First-principles data

Ca2Ge (space group Fm-3m), +1.5% biaxial strain in the (001) plane, other dimensions held by r2SCAN => calculated band gap 0.81 eV
BaS6Ta2 (space group P-31m) by HSE06 => calculated band gap 2.36 eV
IrPdTi4 (space group P4/mmm) by r2SCAN => calculated band gap 0.00 eV
AtNbO2 (space group Cmcm) by HLE17 => calculated band gap 0.00 eV
Al3InN4 (space group Pm), -1% isotropic strain within the (010) plane by DD-RSH-CAM => calculated band gap 4.05 eV
RbMgTlF4 (space group I4mm), -2.4% biaxial strain in the (001) plane by HSE06 => calculated band gap 5.16 eV
AlNi5 (space group Cmmm) by HSE06 => calculated band gap 0.00 eV
AlAuLiSc (space group F-43m) by HSE12s => calculated band gap 0.47 eV
As2H2K3RbZn2 (space group Pm) by EV93 => calculated band gap 2.16 eV
SnSi3O8 (space group Pmmm), on the lattice of GeSi3O8 by rev-vdW-DF2 => calculated band gap 4.43 eV
A15 V3Si (space group Pm-3n) by rev-vdW-DF2 => calculated band gap 0.00 eV [lab value: band gap 0 eV (a metal, no gap)]
CuGaSe2 (space group P42/m) by DD-PBE0 => calculated band gap 3.04 eV [lab value: CuGaSe2 (I-42d): band gap 1.69 eV (single crystal)]